Q: What does r2SCAN, at 300 K with vibrations give for scandium aluminate perovskite?
A: The volume is 9 Å³ per atom.
As measured, ScAlO3 (Pnma) has a volume of 9.30 Å³/atom (293 K, diffraction).

Task: estimate the revPBE result for TbPO4 [I41/amd].
Answer: bulk modulus 121 GPa

Task: estimate the vdW-DF2 result for cotunnite-type CaH2 [Pnma].
Answer: formation energy -0.7 eV per atom
Experiment gives it a formation enthalpy of -45.1 kcal/mol (orthorhombic, C29 type).

Task: estimate the DFT (PBE) result for Sb2O3 [Fd-3m].
Answer: lattice constant a 11.573 Å
In the lab, it shows a = 11.16 Å (D6_1 (cubic), diffraction).

Task: estimate the DFT-LDA result for BeTe [F-43m].
Answer: electronic permittivity 7.50
As measured, it has an electronic permittivity of 7 (zinc blende, 298 K, infrared reflection).

Q: What does r2SCAN+D3 give for delafossite LaCuO2 [R-3m]?
A: The lattice constant a is 3.839 Å and the lattice constant c is 16.853 Å.
As measured, LaCuO2 (R-3m) has a = 3.833, c = 17.092 Å (delafossite).

Task: estimate the vdW-DF2 result for Pd2Si [P-62m].
Answer: volume 16 Å³ per atom
As measured, it has a volume of 13.94 Å³/atom (diffraction).

Q: What does DFT (PBEsol) give for B19 PdTi [Pmma]?
A: The volume is 15 Å³ per atom.
Experimentally, PdTi (Pm-3m) has a volume of 16.08 Å³/atom (diffraction).